Calculated properties

Compound, Space group, System, experiment, Functional, Remark, Result
ZrHfPb3O7, #107, -, -, PBEsol, -, harmonic average of the effective mass of holes over crystal directions 0.615 m_e
HfSTe, #186, -, -, LDA, -, V/N 24 Å3/atom
Ge2Sc2Te5, #164, +3% uniaxial strain along [1-100], -, LDA, -, V/N 28 Å3/atom
Nb2SiC, #123, -2% biaxial strain in the (001) plane, -, r²SCAN, -, density of states within about 0.2 eV of the Fermi energy 0.477 states/eV per atom; average Fermi velocity 6.289 10⁵ m/s
SnMg2Se6S, -, freestanding sheet, -, PBE, doubtful, harmonic average of the effective mass of holes over crystal directions 0.886 m_e
ordered MnPS1.5Se1.5, #8, -1.5% biaxial strain in the (001) plane, -, LDA, -, net spin moment 0.0 μ_B/atom
ZnTe, F-43m, -, band gap 2.26 eV, GW (G₀W₀@PBE), -, calculated E_gap 2.0 eV
ordered W0.6Mo0.4, #69, -3.6% biaxial strain in the (100) plane, -, PBEsol, -, unit-cell parameter a 3.243 angstrom; unit cell dimension b 4.289 angstrom; cell parameter along the c axis 21.47 angstrom; theoretical density 16.54 g/cm³; average nearest-neighbor distance 2.687 angstrom; min. Mo–1NN distance 2.686 angstrom
SnS2, #122, -, -, PBEsol, -, second-order elastic constant C13 17.05 GPa; second-order elastic constant C33 29.99 GPa; second-order elastic constant C44 14.98 GPa; vL (polycrystal) 2.440 km s⁻¹; S-wave velocity of the polycrystalline material 1.401 km s⁻¹; Debye characteristic temperature from elastic data 153.4 K
TiS2, #164, on the lattice of ZrS2, -, PBE+D3(BJ), without LO-TO splitting, ω_max(Γ) 296 1/cm
β-NaS, -, +0.5% uniaxial strain along [0001], -, PBE, -, calculated smallest direct gap 1.231 eV
Al2InLa2Sb, #44, -, -, PBE, without LO-TO splitting, ω_max(Γ) 334 1/cm
HfC, #194, -, "HfC (B1, Fm-3m): formation enthalpy -230.3 kJ/mol (298 K)", revTPSS, -, formation energy from the elements -0.8 eV/atom
SrBiNO2, I4/mcm, -, -, PBE, doubtful, density of states within about 0.2 eV of the Fermi energy 0.387 states/eV per atom
VHfSi8C10, #8, -, -, PET-OMat-S (machine-learned potential), without LO-TO splitting, ω_max(Γ) 837 1/cm
ZrHf2Se6, -, "freestanding sheet, +3% biaxial strain in its plane", -, GLLB-SC, -, effective mass of electrons 0.44 m_e
Al7P2As5, #160, -, -, GFN1-xTB (tight binding), -, softest optical mode frequency at q = 0 (negative if unstable) 33.41 1/cm
NbZr2HfN4, #65, -, -, PET-MAD-S 1.6 (machine-learned potential), -, V/N 12 Å3/atom
Sn2CGe, #115, at 6 GPa, -, rev-vdW-DF2, -, softest optical mode frequency at q = 0 (negative if unstable) 54.90 1/cm
ZrSiO4, Cmmm, -, "ZrSiO4 (zircon, I41/amd): formation enthalpy -2033.4 kJ/mol (298 K)", PBE, doubtful: it includes the strain energy of another functional's geometry, formation energy from the elements -2.8 eV/atom
Ga2Sr, #191, +0.8% uniaxial strain along [1-100], -, PBEsol, -, V/N 25 Å3/atom
beta-GaS, -, started as P63/mmc, band gap 2.5 eV, GW (G₀W₀@PBE), -, calculated E_gap 2.3 eV
CaSO4, F-43m, -, -, r²SCAN, doubtful, harmonic average of the effective mass of holes over crystal directions 4.051 m_e
SmO, #225, -, -, PBEsol, -, calculated E_gap 0.0 eV
ordered W0.5Mo0.5Te2, -, "freestanding sheet, -1.2% biaxial strain in its plane", -, CHGNet 0.3.0 (machine-learned potential), -, energy relative to the unstrained structure 2.937 meV per atom; average in-plane stress (tensile positive) -0.999 N/m
MgSr, #221, -, -, SevenNet-l3i5 (machine-learned potential), without LO-TO splitting, ω_max(Γ) 146 1/cm
Ge3SSe5, -, "freestanding sheet, on the lattice of Pt3SSe5", -, LDA, doubtful, work function φ 6.0 eV
gamma-Fe2SiO4, #227, -, "volume 9.98 Å³/atom (293 K, diffraction)", PET-OMat-S (machine-learned potential), -, V/N 10 Å3/atom
Na3SbO4, #218, +1% biaxial strain in the (111) plane, -, HSE06@PBE, -, calculated E_gap 4.1 eV
ordered Ta0.5Nb0.5Al5, #149, +1.5% biaxial strain in the (0001) plane, -, PBE, -, V/N 17 Å3/atom
TiGeO4, #30, -, -, PBE, -, softest optical mode frequency at q = 0 (negative if unstable) 147.0 1/cm; ⟨ε∞⟩ 6.012; zero-frequency electronic refractive index (directional average) 2.452
HfZrSi2O8, Cmm2, -, -, LDA, -, effective mass of electrons 1.79 m_e